According to PBEsol, TiMo in Pm-3m has a B0 of 186 GPa.
According to rSCAN, HfTi3Si3Ge in Pm, no. 6 (+3.6% biaxial strain in the (010) plane, other dimensions held) has a mean density of states in a window of roughly ±0.2 eV centred on EF of 0.319 states/eV per atom, an E_strain of 39.73 meV atom⁻¹ and a mean in-plane stress (negative in compression) of 10.54 GPa.
At the PBE+D3(BJ) level, Mo3ReS4Se4 in P3m1 shows a mean atomic volume of 18.5 Å^3/atom.
At the r2SCAN level, pyrochlore Y2Hf2O7 in Fd-3m (+1% uniaxial strain along [001]) shows an E_strain of 1.111 meV atom⁻¹ and a uniaxial normal stress (compression negative) of 2.859 GPa.
According to PBE, AgAlSeTe in Cc, no. 9 (-3.6% biaxial strain in the (001) plane, other dimensions held) has a mean nearest-neighbour (NN) spacing of 2.494 Å, a shortest Ag–neighbor distance in the first coordination shell of 2.602 Å and a maximum distance from Ag to its first-shell neighbors of 2.729 Å.
At the SevenNet-0 (machine-learned potential) level, IrPt3Ni4Si8 in Pm, no. 6 (+0.8% uniaxial strain along [100]) shows an E_strain of 0.249 meV atom⁻¹ and a uniaxial normal stress (compression negative) of 0.708 GPa.
According to LDA, Ga3AlN3Sb in Pmm2, no. 25 has a mean density of states in a window of roughly ±0.2 eV centred on EF of 0.189 states/eV per atom.
According to BLYP, WGeSn in C2/m, no. 12 (remark: doubtful: it includes the strain energy of another functional's geometry) has an E_f of 0.66 eV/atom.
At the PBE level, GaAlNAs in Pmm2, no. 25 (+1.5% biaxial strain in the (001) plane) shows a unit-cell edge length a of 3.574 Å, a b-axis length of 3.733 Å, a lattice parameter c of 5.030 Å, a theoretical density of 4.594 g/cc, a mean nearest-neighbour (NN) spacing of 2.125 Å and a shortest As–neighbor distance in the first coordination shell of 2.393 Å.
According to PBE, LiAgH2O2 in Pm (remark: doubtful: it includes the strain energy of another functional's geometry) has an E_f of -0.92 eV/atom.
According to PBE, ordered In0.5Al0.5N in P3m1, no. 156 (-1% uniaxial strain along [0001]) has an average lateral strain of 0.253 %.
According to PBEsol, B82 Ni2In (at 1.5 GPa) has a mean atomic volume of 13.3 Å^3/atom. When Ni2In (P63/mmc) at ambient pressure is measured, the volume is 13.56 Å³/atom (diffraction).
According to LDA, Ge3N2P2 in P2_1/m, no. 11 has a direction-averaged hole mass mh (harmonic mean) of 0.700 m₀.
According to HSE06@PBE, LaYO3 in P3m1, no. 156 has a computed smallest valence-to-conduction band gap at the same k-point of 6.275 eV.
At the r2SCAN level, PtAgCuAl in Pmmm, no. 47 (-0.8% uniaxial strain along [010]) shows a mean atomic volume of 14.4 Å^3/atom.
According to LDA, ordered Al0.25Ga0.75As in Cm, no. 8 (Cm order with 46% unlike pairs) has a ΔE relative to the Cm ordered structure (42% unlike pairs) of 0.275 meV atom⁻¹.
At the PBE level, Cd3SSeTe in P3m1, no. 156 shows an E_f of -0.55 eV/atom.
At the PET-OMAD-S (machine-learned potential) level, Cu6Al5 in C2/c, no. 15 shows a min. optical phonon freq. at Γ (imag. as negative) of 54.13 cm^-1.
At the PBE+U level, GdCoGe in Pnma, no. 62 shows a mean atomic volume of 18.0 Å^3/atom.
According to PBE, Zr2Ti4NbN7 in R-3m, no. 166 (at 6 GPa) has a volumetric strain of -2.123 %.
At the SevenNet-l3i5 (machine-learned potential) level, Co3Pt2Cu3 in P4mm (-3% biaxial strain in the (001) plane) shows an E_strain of 16.37 meV atom⁻¹ and a mean in-plane stress (negative in compression) of -7.180 GPa.
At the r2SCAN level, Ta3WC4 in R-3m, no. 166 (at 20 GPa) shows a mean density of states in a window of roughly ±0.2 eV centred on EF of 0.302 states/eV per atom.
According to HSE06, a sheet of WSeTe (+1% biaxial strain in its plane) (remark: doubtful) has an IP of 5.65 eV.
According to PBEsol, HfTiCN in R3m has a ρλ figure of merit for basal-plane transport of 9.726 10⁻¹⁶ Ω m² and a ρλ along the c-axis of 9.386 10⁻¹⁶ Ω m².
According to r2SCAN, ordered In0.5Ga0.5P in P-4m2, no. 115 (on the lattice of InGaAs2) (remark: without LO-TO splitting) has a highest-frequency Γ mode without LO–TO splitting of 301 cm^-1. When unstrained In0.5Ga0.5P (alloy, F-43m) is measured, the highest zone-centre phonon is 372 cm⁻¹ (infrared transmission).
At the rSCAN level, H2NiO2 in P-3m1, no. 164 (at 0.5 GPa) shows a largest atomic spin magnetic moment of 1.659 Bohr magnetons. As measured, H2NiO2 (beta, brucite type, P-3m1) at ambient pressure has an ordered moment of 2 μB (powder, for Ni, neutron diffraction).
At the revTPSS level, TaNbMo2 in C2/m shows a mean density of states in a window of roughly ±0.2 eV centred on EF of 0.652 states/eV per atom and an avg. Fermi velocity vF of 6.646 10⁵ m/s.
At the r2SCAN level, Ca2ZrSnO6 in P4/mmm, no. 123 shows an electron effective mass of 0.34 m₀.
At the SevenNet-l3i5 (machine-learned potential) level, CoFe in P-6m2 (-0.5% biaxial strain in the (0001) plane) shows a min. optical phonon freq. at Γ (imag. as negative) of 134.8 cm^-1.
At the HSE06@PBE level, HfMoO5 in C2, no. 5 shows a computed energy band gap of 3.67 eV.
According to PET-OMat-S (machine-learned potential), MgAl in R-3m, no. 166 (+1% uniaxial strain along [1-100]) has an E_strain of 0.436 meV atom⁻¹ and a uniaxial normal stress (compression negative) of 0.747 GPa.
According to PBEsol, a sheet of ReSeS (on the lattice of TaSeS) (remark: doubtful) has a work function Φ of 3.91 eV.